DFT results

crystal & symmetry & case & functional & remark & result & expt. \\
\hline
Hf2ZrSe4Te2 & C2/m & - & DFT (PBE) & - & calculated energy band gap 0.00 eV & - \\
AuInS$_2$ & #156 & - & DFT (r2SCAN) & doubtful: it includes the strain energy of another functional's geometry & enthalpy of formation -0.34 eV atom⁻¹ & - \\
NaInCl4 & P3m1 & - & r2SCAN+D4 & - & electron band mass 0.40 m_0 & - \\
ZrTiSi$_2$ & #47 & - & DFT (r2SCAN) & - & near-Fermi-level density of states (DOS, window half-width ≈ 0.2 eV) 0.460 states/eV per atom; mean carrier speed at the Fermi energy 4.918 10⁵ m/s & - \\
Ti$_3$Pt$_3$Ge$_2$Si & #119 & - & DFT (PBEsol) & - & cell volume per atom 17.2 Å³/atom & - \\
WTi$_3$Si$_4$ & #25 & uniaxial [001] strain of -3% & DFT (PBE) & - & calculated energy band gap 0.00 eV & - \\
NbVO$_4$ & #109 & uniaxial [001] strain of -4.5% & DFT (PBEsol) & - & average lateral strain 1.313 % & - \\
RhCu3 & Cmmm & -0.75% biaxial strain in the (001) plane & DFT (PBE) & without LO-TO splitting & highest-frequency Γ mode without LO–TO splitting 262 cm-1 & - \\
InGa$_3$Te$_4$ & #156 & uniaxial [1-100] strain of +1.5% & r2SCAN+D4 & - & E(ε) − E(0) 1.439 meV atom⁻¹; axial stress under uniaxial loading (tensile positive) 0.952 GPa & - \\
In2Al3As5 & R3m & +2% biaxial strain in the (0001) plane & DFT (LDA) & - & strain along the (0001) plane normal -1.129 % & - \\
WVSi$_4$ & #65 & - & PET-OMAD-S (machine-learned potential) & - & bulk modulus 196 GPa & - \\
WTiO$_4$ & #65 & - & DFT (PBE) & - & bulk modulus 238 GPa & - \\
TaNb$_2$VO$_{10}$ & #38 & - & PET-OMat-S+D3(BJ) (machine-learned potential) & without LO-TO splitting & highest-frequency Γ mode without LO–TO splitting 967 cm-1 & - \\
Pb$_2$TiSnO$_6$ & #25 & at p = 2 GPa & DFT (PBEsol) & - & lattice parameter along the a axis 3.983 Å; length of lattice vector b 7.905 Å; cell length c 4.109 Å; crystal density 8.690 g/cm³; mean NN distance 2.042 Å; minimum first-shell coordination distance d$_{min}$ of Sn 1.995 Å & - \\
Cs$_4$TiSnCl$_{12}$ & #123 & - & DFT (PBEsol) & - & cell volume per atom 29.8 Å³/atom & - \\
Hf2Hg & I4/mmm & - & SevenNet-l3i5 (machine-learned potential) & - & cell volume per atom 21.9 Å³/atom & - \\
Ag3CuIn8 & C222 & -0.8% uniaxial strain along [100] & DFT (PBE) & - & near-Fermi-level density of states (DOS, window half-width ≈ 0.4 eV) 0.403 states/eV per atom; axial stress under uniaxial loading (tensile positive) -0.237 GPa & - \\
C40 vanadium disilicide & #181 & uniaxial [11-20] strain of -4.5% & PET-OMat-S (machine-learned potential) & - & cell volume per atom 12.4 Å³/atom & unstrained VSi2 (P6422): volume = 12.82 Å³/atom (diffraction) \\
ScPb$_2$TaO$_6$ & #25 & (001) biaxial strain, ε = +2% & DFT (PBEsol) & - & cell volume per atom 13.9 Å³/atom & - \\
HfTiV2O8 & C222 & -1.5% biaxial strain in the (010) plane, other dimensions held & DFT (PBEsol) & - & net spin moment 0.16 μB per atom & - \\
In$_3$AlP$_4$ & #121 & - & RPBE & - & total-energy difference E − E(ordered P-4m2) -8.205 meV atom⁻¹ & - \\
In$_2$Ga$_2$P$_3$As & #160 & (0001) biaxial strain, ε = -3% & GFN1-xTB (tight binding) & - & cell volume per atom 23.3 Å³/atom & - \\
Fe$_3$Pt$_2$ & #123 & FM & DFT (r2SCAN) & doubtful: it includes the strain energy of another functional's geometry & enthalpy of formation -0.26 eV atom⁻¹ & - \\
SnSSe & - & isolated sheet & DFT (PBE) & - & calculated minimum vertical band gap 1.432 eV & - \\
FeGeSi & Fmmm & - & DFT (PBEsol) & - & net spin moment 0.00 μB per atom & - \\
RuCuAl4 & P21/m & +1.5% uniaxial strain along [001] & DFT (PBEsol) & - & lattice parameter along the a axis 4.105 Å; length of lattice vector b 5.588 Å; cell length c 8.402 Å; crystal density 4.706 g/cm³; mean NN distance 2.487 Å; minimum first-shell coordination distance d$_{min}$ of Al 2.481 Å & - \\
γ-GaSe & R3m & -1.5% biaxial strain in the (0001) plane & PBE+D3(BJ) & doubtful & mean clamped-ion dielectric constant 7.920; directionally averaged long-wavelength refractive index 2.814 & unstrained GaSe (phase not stated): electronic permittivity = 7 (single crystal, optical dielectric constant), refractive index = 3 (at 514 nm) \\
gallium monoarsenide & #166 & - & DFT (PBE) & doubtful: the gap is so narrow that the bands may be crossed or inverted & calculated energy band gap 0.05 eV & GaAs (phase not stated): band gap = 1.4 eV (cesiated surface) \\
barium iron tantalate & #123 & [001]–[110] shear strain: +1.5% & LDA+U & - & net spin moment 0.49 μB per atom & - \\
Ti$_2$SiN & #166 & (11-20) biaxial strain, ε = +2.25% & DFT (r2SCAN) & - & near-Fermi-level density of states (DOS, window half-width ≈ 0.2 eV) 0.638 states/eV per atom; mean carrier speed at the Fermi energy 4.052 10⁵ m/s; E(ε) − E(0) 11.55 meV atom⁻¹; mean biaxial stress (tension positive) 6.680 GPa & - \\
Y$_6$ScGaN$_8$ & #166 & - & PET-OMAD-S (machine-learned potential) & - & elastic tensor component C$_{44}$ 92.24 GPa; Poisson's ratio (Hill) 0.276; speed of sound (longitudinal, polycrystalline) 6.983 km s⁻¹; transverse elastic wave velocity in the polycrystal 3.884 km s⁻¹; Debye temperature from elastic constants 544.1 K & - \\
InGaSe$_2$Te & #160 & - & PBE+D3(BJ) & - & lattice parameter along the a axis 3.966 Å; cell length c 26.93 Å; crystal density 6.381 g/cm³; mean NN distance 2.721 Å; minimum first-shell coordination distance d$_{min}$ of In 2.683 Å; first-shell In bond distance (max.) 2.905 Å & - \\